Calculated properties

* SrPbZr$_2$O$_6$ (No. 25): HSE06@PBE (remark: doubtful: the step to a band edge, which was taken from another method's bands, may not hold here) calculated E$_g$ (direct) 4.908 eV
* Ba4VTaO8 (C2/m): PBE+U average volume per atom 16 Å³/atom
* Mo$_3$Cr$_3$Si$_2$ (No. 155), -1.5% uniaxial strain along [0001]: r²SCAN average volume per atom 13 Å³/atom
* TiGeO$_4$ (No. 216): r²SCAN E$_{form}$ -2.5 eV/atom
* A15 Nb$_3$Al: SCAN DOS within ~0.2 eV of E$_F$ 1.363 states/eV per atom
* As2Se3 (C2/m), on the lattice of As2Te3: PET-OMat-S+D3(BJ) (machine-learned potential) (remark: without LO-TO splitting) highest optical phonon frequency at Γ 246 1/cm
* CuTlSSe (Pmm2): PET-MAD-S 1.6 (machine-learned potential) (remark: without LO-TO splitting) highest optical phonon frequency at Γ 260 1/cm
* MnFe$_2$Ta$_2$O$_8$ (No. 15): r²SCAN magnetic moment per atom 0.0 μ_B/atom
* PdAuSn$_8$ (No. 21): PET-OMat-S (machine-learned potential) Hill-averaged shear modulus G$_H$ 15.66 GPa, Young's modulus (Voigt–Reuss–Hill average) 42.55 GPa
* K$_2$ReCl$_3$Br$_3$ (No. 160): GGA-PBE average volume per atom 31 Å³/atom
* TiMo$_2$PtS$_8$ (No. 156): PBE+D3(BJ) DOS within ~0.4 eV of E$_F$ 0.324 states/eV per atom
* SrHfCu10 (P6/mmm): SevenNet-l3i5 (machine-learned potential) K$_0$ 110 GPa
* orthorhombic SrSnO3 (Pnma): WC (remark: doubtful: it includes the strain energy of another functional's geometry) E$_{form}$ -2.3 eV/atom
* Sr$_3$Ga$_2$CrO$_8$ (No. 4): r²SCAN largest local magnetic moment (spin contribution) 2.000 μ_B
* KRbAu$_2$ (No. 225), -0.8% biaxial strain in the (001) plane: GGA-PBE (remark: doubtful: the gap is so narrow that the bands may be crossed or inverted) calculated E$_g$ (direct) 1.328 eV
* Ga2AlP3 (I-4m2), on the lattice of Ga2AlAs3: rSCAN conduction-band effective mass 0.12 m₀
* SnSi$_{11}$ (No. 8): GFN1-xTB (tight binding) (remark: doubtful: the gap is so narrow that the bands may be inverted) harmonic mean of the directional hole effective masses 0.413 m₀
* Ta$_2$MoIn (No. 225): GGA-PBE E$_{form}$ 0.3 eV/atom
* WSSe (R3m), +1.5% biaxial strain in the (0001) plane, other dimensions held: PBE+D3(BJ) (remark: without LO-TO splitting) highest optical phonon frequency at Γ 410 1/cm [measured: WSSe (Janus 2H-type monolayer, P3m1): highest zone-centre phonon 420 cm⁻¹ (monolayer, 298 K, Raman)]
* Ag$_3$SBr (No. 155): r²SCAN average volume per atom 23 Å³/atom
* PbGe9 (C2): r²SCAN D(E$_F$) 0.323 states/eV per atom
* Mn2AlGa2 (Cmmm): LDA DOS within ~0.2 eV of E$_F$ 0.670 states/eV per atom, spin polarisation of the electronic states near the Fermi level -29.11 %, largest local magnetic moment (spin contribution) 2.565 μ_B
* Hg2ZnTe3 (Imm2): Stillinger-Weber (force field) lowest zone-center optical phonon frequency (negative if imaginary) 46.67 1/cm
* dyscrasite (Ag$_3$Sb) (No. 25), +1% biaxial strain in the (001) plane: r²SCAN average volume per atom 20 Å³/atom [measured: unstrained Ag3Sb (Pmm2): volume 18.93 Å³/atom (diffraction)]